DFT results

Formula; Space group; experimental value; Theory; Mean atomic volume [A^3/atom]
C40 tantalum digermanide; -; volume = 15.79 Å³/atom (diffraction); PET-MAD-S 1.6 (machine-learned potential); 15.9
cubic In4P3N; P-43m, cubic; -; MACE-MPA-0 (machine-learned potential); 23.4
HfVSe4; P2/m; -; PBE+D3(BJ); 21.4
TaW6; Fmmm; -; EAM (force field); 16.1
monoclinic Ta2Nb2As4SbP3; Cm, monoclinic; -; PBEsol; 17.5
TaNbC2; C2/m; -; PBE; 11.2
HfTi2Nb3C5N; Cm; -; PBEsol; 10.8
orthorhombic palladium monosilicide; -; volume = 14.65 Å³/atom (diffraction); PET-MAD-S 1.6 (machine-learned potential); 14.7